R8 Ge; GFN1-xTB (tight binding); average volume per atom 22.4 Å³ per atom [experiment: Ge (Fd-3m): volume 22.63 Å³/atom (298 K, diffraction)]
Cd2HgF6 in P-3m1, No. 164, ε_biax = -1.5% in the (0001) plane; DFT-PBEsol; average volume per atom 13.3 Å³ per atom
Co2NiCu2 in Imm2, No. 44, ε_biax = +1% in the (010) plane; DFT-PBEsol; average volume per atom 10.8 Å³ per atom
YGa5N6 in Cm, No. 8; MACE-MPA-0 (machine-learned potential); average volume per atom 12.6 Å³ per atom
Sc2InGaN4 in Pmm2, No. 25, ε_biax = +1% in the (001) plane; PET-OMAD-S (machine-learned potential); average volume per atom 11.3 Å³ per atom
Y2In3BN6 in Cm, No. 8; PET-OMat-S (machine-learned potential); average volume per atom 14.9 Å³ per atom
Pb3Ge8C in Pm, No. 6; PBE+D3; average volume per atom 25.5 Å³ per atom
CsNaPb2Br6 in P4/mmm; DFT-PBE; average volume per atom 43.2 Å³ per atom
AuCu3-type YSn3 in Pm-3m; DFT (r2SCAN); average volume per atom 25.9 Å³ per atom
Fe2Mo in P63/mmc, +2% biaxial strain in the (10-10) plane; PET-OMat-S (machine-learned potential); average volume per atom 12.5 Å³ per atom
MnFe2 in C2/m, +1.5% biaxial strain in the (001) plane; DFT-PBEsol; average volume per atom 10.6 Å³ per atom
L10 MnPd in P4/mmm, No. 123; DFT-PBEsol; average volume per atom 14.0 Å³ per atom [experiment: volume 14.84 Å³/atom (diffraction)]